DFT results

According to GGA-PBEsol, K₂LiIrCl₆ (I4/m) (remark: without LO-TO splitting) has a highest phonon wavenumber at q = 0 (without LO–TO splitting) of 334 cm^-1. According to DFT-LDA, SrCuAsF (P4/nmm) (+3.38% shear strain between [100] and [001]) has an electronic density of states near the Fermi level (within about 0.2 eV) of 0.380 states/eV per atom. At the r2SCAN meta-GGA level, Zn4SeS2Te (I-4) (-1% biaxial strain in the (100) plane) shows a lowest optical-branch frequency at the BZ center (negative for an imaginary mode) of 73.71 cm^-1, an ε∞ (isotropic average) of 6.348 and a directionally averaged long-wavelength refractive index of 2.519. In experiments on AgAlO2 (P63/mmc), the volume is 11.09 Å³/atom (diffraction). According to DFT-LDA, delafossite AgAlO2 (R-3m) has an average volume per atom of 11 Å^3/atom. According to r2SCAN+D3(BJ), Mg₂AlSn (I4/mmm) has an average volume per atom of 20 Å^3/atom. According to HSE06 hybrid DFT, InGa2AlN2As2 (Pm) has an average volume per atom of 17 Å^3/atom. At the MACE-MPA-0 (machine-learned potential) level, Li₃Nb₃Fe₂OsSn₃ (Imm2) shows an arithmetic mean of the Voigt and Reuss shear moduli of 77.59 GPa, a Hill-averaged Young's modulus of 200.9 GPa, a highest zone-center phonon frequency of the computed cell of 473.4 cm^-1, a mixing enthalpy with respect to F4̄3m LiNbFeSn and F4̄3m LiNbOsSn of 2.364 meV atom⁻¹, a Poisson's ratio (Voigt–Reuss–Hill average) of 0.294 and a longitudinal sound velocity vl (polycrystalline) of 5.457 km/s. At the HSE06 hybrid DFT level, half-Heusler YbPtSb shows a calculated VBM–CBM gap of 0.0 eV. According to WC, TiCoS₂ (P3̄1m) (remark: doubtful: it includes the strain energy of another functional's geometry) has a mixing enthalpy with respect to P63/mmc TiS and P63/mmc CoS of 123.4 meV atom⁻¹. According to TPSS, CaMgGe (F4̄3m) has an average volume per atom of 25 Å^3/atom. At the GGA-PBEsol level, CdMg₆S₇ (R3m) shows a stiffness matrix element C13 of 39.85 GPa, a stiffness matrix element C33 of 94.30 GPa, a stiffness matrix element C44 of 15.65 GPa, a Poisson's ratio (Voigt–Reuss–Hill average) of 0.359, a longitudinal sound velocity vl (polycrystalline) of 5.729 km/s and a transverse elastic wave velocity in the polycrystal of 2.684 km/s. At the r2SCAN meta-GGA level, BeGaAlSe4 (I-4) (+0.8% biaxial strain in the (001) plane) shows an average volume per atom of 23 Å^3/atom. In the lab, unstrained Li2O (Fm-3m) shows a band gap of 8.0 eV (single crystal). At the PBE0 level, Li2O (P42/mnm) (-2.4% biaxial strain in the (110) plane) shows a calculated VBM–CBM gap of 5.8 eV. According to optB88-vdW, MoCu2 (I4/mmm) has a formation energy of 0.2 eV/atom. At the PET-OMAD-S (machine-learned potential) level, InGa₃PSb₃ (P3m1) shows an arithmetic mean of the Voigt and Reuss shear moduli of 23.62 GPa, a Hill-averaged Young's modulus of 61.22 GPa, a stiffness matrix element C11 of 79.11 GPa, a stiffness matrix element C12 of 37.26 GPa, a stiffness matrix element C13 of 27.80 GPa and a stiffness matrix element C33 of 107.7 GPa. According to rVV10, Sb₃GaS₄Te₂ (Cm) has an average distance from S to the nearest atom of 2.447 Å.